First-principles data

When pyrite-type nickel diselenide (Pa-3) is calculated with revPBE, the Ni spin moment is 0.00 μ_B.
When pyrite-type MnSe2 (Pa-3) is calculated with LAK, the calculated bandgap energy is 0.86 eV.
We ran MS2 on ZnTe (F-43m) and found that its isotropic modulus of rigidity is 25.4 GPa, its orientation-averaged Young's modulus is 65.0 GPa, its isotropic Poisson ratio ν is 0.282, its C11 is 71.5 GPa, its C12 is 39.0 GPa and its C13 is 39.0 GPa. In experiments on it, the shear modulus is 23.4 GPa, the Young's modulus is 61.3 GPa (bulk sample, nanoindentation), the Poisson's ratio is 0.3 (isotropic average of measured elastic constants), the C11 is 72.2 GPa (cubic) and the C12 is 40.7 GPa (cubic).
When zinc-blende mercury telluride is calculated with LDA, the lattice parameter a is 6.434 Å. As measured, it has a = 6.461 Å (zinc-blende).
We ran MS2 on 3C-aluminum nitride (remark: without LO-TO splitting) and found that its highest optical phonon frequency at Γ is 665 cm⁻¹. Measurements on AlN (F-43m) find a highest zone-centre phonon of 646 cm⁻¹ (film, infrared spectroscopic ellipsometry).
We ran PBE0 on γ-Ge3N4 (Fd-3m) and found that its calculated bandgap energy is 4.21 eV.
When rock-salt lithium iodide is calculated with r2SCAN+D4, the volume is 26.8 Å3/atom. Experiment gives it a volume of 27.00 Å³/atom (diffraction).
We ran revTPSS on FeTe2O5Br (P21/c) and found that its volume is 16.8 Å3/atom. When it is measured, the volume is 16.67 Å³/atom (291 K, diffraction).
When sodium manganese trifluoride (NaMnF3) (Pnma) is calculated with PBE+U, the calculated bandgap energy is 3.89 eV.
When pentaniobium trisilicide (Nb5Si3) (I4/mcm) is calculated with OFR2, the volume is 16.0 Å3/atom. Experiment gives it a volume of 15.91 Å³/atom (diffraction).
When CoZr2 (I4/mcm) is calculated with GGA-PBE, the ΔH_f is -0.27 eV per atom. Experiment gives it a formation enthalpy of -79.3 kJ/mol (by direct synthesis calorimetry).
When Ti2GeC MAX phase (P63/mmc) is calculated with GGA-PBEsol, the volume is 13.0 Å3/atom.
We ran r²SCAN on frankdicksonite (barium fluoride) and found that its isotropic modulus of rigidity is 25.4 GPa, its orientation-averaged Young's modulus is 66.8 GPa, its isotropic Poisson ratio ν is 0.317, its C11 is 93.7 GPa, its C12 is 44.3 GPa and its C13 is 44.3 GPa. In experiments on BaF2 (Fm-3m), the shear modulus is 25.2 GPa, the Young's modulus is 65.4 GPa (298 K, Hill average of single-crystal elastic constants), the Poisson's ratio is 0.303 (295 K, Hill average of single-crystal elastic constants), the C11 is 89.1 GPa (single crystal, 300 K, adiabatic) and the C12 is 40.02 GPa (fluorite, single crystal, 300 K, ultrasonic).
We ran revPBE on zircon-type LuVO4 (I41/amd) and found that its ΔH_f is -2.85 eV per atom.
We ran DD-RSH-CAM with spin-orbit coupling on bismuth telluroiodide (BiTeI) (P3m1) (at the r2SCAN+rVV10 geometry) and found that its calculated minimum direct band gap is 0.63 eV. Experiment gives BiTeI (P-3m1) a band gap of 0.38 eV.
We ran optB88-vdW on Ta2Tl4S11 (P-1) and found that its lattice parameter a is 7.868 Å, its lattice parameter b is 8.909 Å, its unit-cell parameter c is 13.382 Å, its lattice angle α is 72.48 °, its unit cell parameter beta is 88.86 ° and its unit-cell parameter γ is 85.95 °.
We ran r2SCAN0 on Sr-åkermanite (strontium magnesium disilicate) (P-421m) (structure from r2SCAN relaxation) and found that its calculated bandgap energy is 7.40 eV. In the lab, Sr2MgSi2O7 (P-421m) shows an optical gap of 7.29 eV (powder, 10 K, host exciton peak in synchrotron VUV excitation spectrum).
When SnAg2BaS4 (I222) is calculated with vdW-DF2, the calculated bandgap energy is 0.31 eV. In experiments on it, the band gap is 1.77 eV (powder, UV-Vis-NIR diffuse reflectance).
We ran PBE0 on zircon-type yttrium chromate(V) and found that its isotropic modulus of rigidity is 51.6 GPa, its orientation-averaged Young's modulus is 137 GPa, its isotropic Poisson ratio ν is 0.330, its C11 is 221 GPa, its C12 is 57.5 GPa and its C13 is 89.4 GPa.
We ran r2SCAN+D3 on cesium hydroxide (CsOH) (Cmc21) and found that its lattice parameter a is 4.306 Å, its lattice parameter b is 11.342 Å and its unit-cell parameter c is 4.458 Å.
When RhCeAs (Pnma) is calculated with r2SCAN+D3, the C33 is 221 GPa, the C44 is 32.5 GPa and the C66 is 42.0 GPa.
When D024 Pd3Hf (P63/mmc) is calculated with r2SCAN-L, the ΔH_f is -0.82 eV per atom. In experiments on it, the formation enthalpy is -354 kJ/mol (powder, direct synthesis calorimetry).
When CdIn2S4 (Fd-3m) is calculated with optB88-vdW, the ΔH_f is -0.67 eV per atom.
When Ca3Fe2Si3O12 (Ia-3d) is calculated with AM05, the lattice parameter a is 12.072 Å. Experiment gives Ca3Fe2Si3O12 (Ia-3d) a = 12.04 Å (garnet).
We ran vdW-DF3-opt2 on D03 triiron aluminide and found that its C33 is 230 GPa, its C44 is 148 GPa and its C66 is 148 GPa. Experimentally, it has a C44 of 131 GPa (298 K).
When Ti4CdCu3O12 (Im-3) is calculated with r2SCAN+rVV10, the Cu spin moment is 0.64 μ_B.
When Ba4Ge3S9Cl2 (P63) is calculated with r²SCAN, the lattice parameter a is 9.925 Å and the unit-cell parameter c is 12.201 Å. Experimentally, Ba4Ge3S9Cl2 (P63) has a = 9.82, c = 12.054 Å (hexagonal).
When NaSi3BO8 (P-1) is calculated with PBE+D3, Reuss's bound, as under hydrostatic pressure, the bulk modulus B is 68 GPa. In experiments on it, the bulk modulus is 68.7 GPa (triclinic feldspar, B ordered in T1o, high-pressure powder X-ray diffraction).
We ran rev-vdW-DF2 on beta-Pt3Nb and found that its lattice parameter a is 4.906 Å, its lattice parameter b is 5.577 Å, its unit-cell parameter c is 9.350 Å and its unit cell parameter beta is 100.69 °. Measurements on it find b = 5.537 Å (on the paper's own axes).
When tetragonal KO2 (I4/mmm) is calculated with B3LYP, the ΔH_f is -0.92 eV per atom. In the lab, it shows a formation enthalpy of -283 kJ/mol (298 K).
When PbCl2-type stannous chloride is calculated with BEEF-vdW, the volume is 31.1 Å3/atom. In experiments on SnCl2 (Pnma), the volume is 26.49 Å³/atom (diffraction).
When lithium gallate (LiGaO2) (Pna21) is calculated with MS2, the calculated minimum direct band gap is 3.51 eV. When it is measured, the band gap is 5.6 eV (orthorhombic).